C4H9NaO7 (P-1): theory against experiment

Volume. Calculations give 9.04 Å³/atom with r²SCAN+rVV10. Measurements give 9.69 Å³/atom (293 K, diffraction), 9.43 Å³/atom (15 K, diffraction) and 9.51 Å³/atom (25 K, diffraction).